r2SCAN+SOC run on TaRuPtPd [Pmmm], neutral Pd-on-Pt antisite, 32-atom cell finished: near-Fermi-level density of states (DOS, window half-width ≈ 0.4 eV) = 0.564 states/eV per atom
DFT (r2SCAN) run on tetragonal Mg1 Mn1 Pd6 (1 0 0) [I4mm, #107], 9.7 Å film finished: electron work function = 4.66 eV
DFT (r2SCAN) run on Ru2CuAl3 [P4/mmm], neutral O interstitial, 24-atom cell (remark: doubtful) finished: near-Fermi-level density of states (DOS, window half-width ≈ 0.4 eV) = 0.295 states/eV per atom
rVV10 run on monoclinic Cl2 Sn1 [C2/m, #12], neutral tin vacancy defect (5-fold site), 27-atom cell finished: theoretical widest band gap in the vicinity of the Fermi level = 1.343 eV, theoretical energy separation between the highest filled and lowest empty states = 1.343 eV; vs measured: undoped Cl2 Sn1 (Pnma): band gap = 3.9 eV
hybrid DFT (HSE06) run on hexagonal La3 Sb5 Ti1 [P63/mcm, #193], zirconium substitutional on titanium, 1 in 4 finished: near-Fermi-level density of states (DOS, window half-width ≈ 0.4 eV) = 0.246 states/eV per atom
AM05 run on V2In [I4/mmm] finished: theoretical energy gap = 0.00 eV
PET-OMAD-S (machine-learned potential) run on tetragonal Ru2 Ta1 (1 0 1) [I41/amd, #141], 7.6 Å film finished: surface energy γ = 3.18 J m-2
AM05 run on trigonal B1 Ge2 Mn6 [P31m, #157], neutral manganese antisite on the germanium site, 27-atom cell finished: near-Fermi-level density of states (DOS, window half-width ≈ 0.4 eV) = 1.062 states/eV per atom, spin polarization near EF = 4.63 %, total spin moment per cell = 49.62 Bohr magnetons, maximum atom-resolved spin moment = 2.948 Bohr magnetons
r2SCAN+D3(BJ) run on CsCdN3O6 [R3], neutral H interstitial, 33-atom cell finished: total spin moment per cell = 1 Bohr magnetons, maximum atom-resolved spin moment = 0.372 Bohr magnetons
RS-DDH run on CuBC4N4 [P-43m], Sc substituting for Cu, 1 in 4 finished: theoretical widest band gap in the vicinity of the Fermi level = 3.507 eV, theoretical energy separation between the highest filled and lowest empty states = 1.897 eV, total spin moment per cell = 2 Bohr magnetons, maximum atom-resolved spin moment = 0.614 Bohr magnetons
HISS run on tetragonal Ru1 Zn4 (1 1 0) [I4/m, #87], 8.8 Å film finished: electron work function = 3.40 eV
DFT (PBEsol) run on triclinic Br3 I1 Na1 [P-1, #2] (remark: doubtful) finished: harmonic mean of the directional hole effective masses = 1.543 mₑ
hybrid DFT (HSE06) run on tetragonal Al4 Fe1 Mn1 [P4/mmm, #123], nickel substitutional on manganese, 1 in 4 finished: near-Fermi-level density of states (DOS, window half-width ≈ 0.4 eV) = 0.063 states/eV per atom, spin polarization near EF = -20.38 %, total spin moment per cell = 2.981 Bohr magnetons, maximum atom-resolved spin moment = 2.280 Bohr magnetons
DFT (PBEsol) run on tetragonal Al1 Ca2 Rh3 Si4 [P-4m2, #115] finished: near-Fermi-level density of states (DOS, window half-width ≈ 0.4 eV) = 0.503 states/eV per atom
DFT (PBEsol) run on tetragonal La1 Ni1 P2 Rh1 (1 0 0) [P4/nmm, #129], 8.1 Å film finished: near-Fermi-level density of states (DOS, window half-width ≈ 0.2 eV) = 0.506 states/eV per atom
GW (G0W0 from r2SCAN) run on triclinic Al7 Ga1 N4 P4 [P1, #1] finished: theoretical energy gap = 1.24 eV
DFT (r2SCAN) run on monoclinic Ca1 Cr2 O8 Sr1 [C2/m, #12] finished: volume per atom = 14.4 Å³ per atom
r2SCAN+rVV10 run on tetragonal Ag2 I4 Te1 (1 0 1) [I4/m, #87], 11.0 Å film finished: E_vac − E_CBM = 3.91 eV
GAM run on rhombohedral Cd2 S3 Te1 Zn2 (11-20) [R3m, #160], 8.1 Å film finished: E_vac − E_VBM = 5.47 eV
hybrid DFT (HSE06) run on In6 Mg5 Sr1, (010) film, about 7 Å thick ({110} on the underlying tetragonal axes), with Ga for the outermost In finished: theoretical energy gap = 0.00 eV
PET-OMat-S (machine-learned potential) run on cubic Co16 Hf1 Ru4 Zr3 [P-43m, #215] finished: bulk modulus K = 187 GPa
hybrid DFT (HSE06) run on monoclinic La1 Se2 [C2/m, #12], neutral interstitial copper atom, 24-atom cell finished: theoretical widest band gap in the vicinity of the Fermi level = 1.137 eV, theoretical energy separation between the highest filled and lowest empty states = 0.000 eV; vs measured: La1 Se2 (P21/c): band gap = 1.06 eV (film, optical transmission)
hybrid DFT (HSE06) run on tetragonal Al3 As2 Ga1 P2 [I4/mmm, #139] (remark: doubtful: it includes the strain energy of another functional's geometry) finished: Al2PAs–Ga2PAs mixing energy (P4/mmm endmembers as reference) = 8.390 meV per atom
DFT (r2SCAN) run on trigonal Ag1 Ni2 Te3 [P-3m1, #164], neutral silver vacancy defect, 36-atom cell finished: mean outward relaxation of the nearest neighbours around the defect = 0.069 angstrom, max. displacement of host atoms = 0.076 angstrom
hybrid DFT (HSE06) run on rhombohedral Cd3 Hg1 S2 Se2 (11-20) [R3m, #160], 8.4 Å film finished: mean nearest-neighbour distance = 2.530 angstrom, slab thickness between the outermost nuclei = 6.990 angstrom, minimum atomic pair distance r_min = 2.475 angstrom
r2SCAN+D3(BJ)-ATM run on rhombohedral K1 Lu1 O2 (11-20) [R-3m, #166], 6.7 Å film finished: E_vac − E_CBM = 1.13 eV
DFT (r2SCAN) run on trigonal Pt2 Se10 Sn2 Ti1 [P3m1, #156], niobium substitutional on platinum (site 1 of 2), 1 in 6 (remark: doubtful: the moment doesn't fit the electron count, so bands are partly filled on this k-mesh) finished: total spin moment per cell = 0.786 Bohr magnetons, maximum atom-resolved spin moment = 0.558 Bohr magnetons
DFT (LDA) run on tetragonal Bi1 Ni12 Sn3 [P4/mmm, #123] finished: E_f = -0.05 eV per atom
MACE-MPA-0 (machine-learned potential) run on orthorhombic Cd1 Mg1 S1 Se1 [Pmc21, #26] finished: E_f = -0.99 eV per atom
PET-OMAD-S+D3(BJ) (machine-learned potential) run on monoclinic Al4 S1 Se3 Te2 [Cm, #8] finished: bulk modulus K = 28 GPa
DFT (r2SCAN) run on rhombohedral Al1 Au1 S2 [R-3m, #166], neutral sulfur vacancy defect, 64-atom cell, from the pure elements finished: formation energy E_f = 2.25 eV
r2SCAN+SOC run on hexagonal Cu2 Ta1 (11-20) [P6/mmm, #191], 8.4 Å film finished: electron work function = 4.96 eV